Calculated properties

With r²SCAN, we obtain for the orthorhombic Hf$_{4}$PtAu$_{2}$Si(111) surface (space group Amm2) an E$_{surf}$ of 1.7 J m-2.
Calculations on ZrVFe4 (space group F-43m) with r²SCAN yield a mass per unit volume of 7.30 g/cm³, an energy above the convex hull of competing phases of 86 meV per atom, a cohesive energy (E$_{coh}$) of 4.91 eV atom⁻¹ and a density of states at the Fermi level of 1.04 per eV per atom.
Calculations on NiO (space group P63/mmc) with r²SCAN+U yield a computed minimum direct band gap of 3.43 eV. Experiment gives NiO (R-3m) a band gap of 3.5 eV (4 K, optical reflectivity).
Calculations on monoclinic Al$_{4}$As$_{2}$Se$_{3}$ (space group Cc) with r²SCAN yield an enthalpy of formation of -0.8 eV atom⁻¹.
Calculations on tetragonal La$_{5}$Cu$_{4}$GaAl$_{15}$ (space group I4) with r²SCAN yield an atomic volume of 20 A^3/atom.
With B3LYP, we obtain for orthorhombic TaNSe (space group Pmmn) an atomic volume of 31 A^3/atom.
With GGA-PBEsol, we obtain for the (10-11) surface of Hf3O (space group R-3c) an E$_{surf}$ of 2.3 J m-2.
With r²SCAN, we obtain for hexagonal Ba$_{2}$CuO$_{2}$(BO$_{3}$) (space group P6$_{3}$/m) an atomic volume of 16 A^3/atom.
Calculations on orthorhombic Ge$_{2}$SiO$_{6}$ (space group Ibam) with HSE yield an atomic volume of 16 A^3/atom.
Calculations on monoclinic Cu$_{2}$SnPS$_{4}$F (space group P2$_{1}$) with r²SCAN+rVV10 yield an enthalpy of formation of -0.7 eV atom⁻¹.
With r²SCAN+rVV10, we obtain for orthorhombic antiperovskite Ba$_{3}$SiO a G of 23 GPa and a Young's modulus E of 59 GPa.
With r²SCAN, we obtain for tetragonal Mn$_{2}$BiSb (space group P4mm) (remark: the magnetic order is undecided) a net spin moment of 0.0 μB/atom.
Calculations on 2H-tungsten(IV) sulfide with r²SCAN+rVV10 yield an energy release (−ΔE) on reactive uptake of O$_{2}$ of 4.39 eV per molecule and an O$_{2}$ mass uptake (step 1) of 19.4 %.
With r²SCAN, we obtain for LuAl3O6 (space group Cmcm) a computed E$_{gap}$ of 5.4 eV.
With GGA-PBEsol, we obtain for PrH3 (space group C2/m) a mass per unit volume of 5.94 g/cm³ and an energy above the convex hull of competing phases of 10 meV per atom. Experiment gives PrH3 (Fm-3m) a density of 5.813 g/cm³ (X-ray).
Calculations on tetragonal Ba$_{2}$Sm$_{2}$ZnMn$_{2}$FeO$_{10}$ (space group P$\bar{4}$m2) with r²SCANh (remark: 4f levels left out) yield a computed E$_{gap}$ of 1.6 eV.
Calculations on MoSi (space group P4/nmm) with r²SCAN yield a computed E$_{gap}$ of 0.0 eV.
With r²SCAN, we obtain for Rb3SiTe3 (space group C2/m) a mass per unit volume of 3.81 g/cm³, an energy above the convex hull of competing phases of -11 meV per atom and a cohesive energy (E$_{coh}$) of 2.95 eV atom⁻¹.
With G₀W₀@r²SCAN, we obtain for monoclinic NaScGeS$_{4}$ (space group C2/m) a computed difference between the direct and fundamental G0W0 band gaps without excitonic effects of 0.04 eV.
Calculations on trigonal ScCr$_{3}$Te$_{6}$ (space group P$\bar{3}$1c) with r²SCAN+rVV10 yield a maximum atomic magnetic moment μ$_{max}$ of 3.24 Bohr magnetons, a magnetization of 0.40 T, an absolute value of the spin polarization at E$_{F}$ of 72 % and an energy gain of the FM state over the most stable alternative spin configuration of 18 meV per magnetic atom.
Calculations on triclinic Fe$_{8}$Ti$_{3}$O$_{16}$ (space group P$\bar{1}$) with r²SCAN+U yield an atomic volume of 11 A^3/atom.
Calculations on orthorhombic Mg$_{3}$Ni$_{2}$Mn$_{3}$O$_{8}$ (space group C222) with r²SCAN+U yield a G of 97 GPa and a Young's modulus E of 246 GPa.
Calculations on orthorhombic Sn$_{2}$TcO$_{6}$ (space group Pbcn) with HSE yield a computed minimum direct band gap of 2.90 eV.
Calculations on orthorhombic lanthanum titanium trioxide (space group Pnma) with r²SCANh yield a computed minimum direct band gap of 1.38 eV, a mass per unit volume of 6.26 g/cm³ and an energy above the convex hull of competing phases of -43 meV per atom. When it is measured, the band gap is 0.2 eV (300 K, optical conductivity).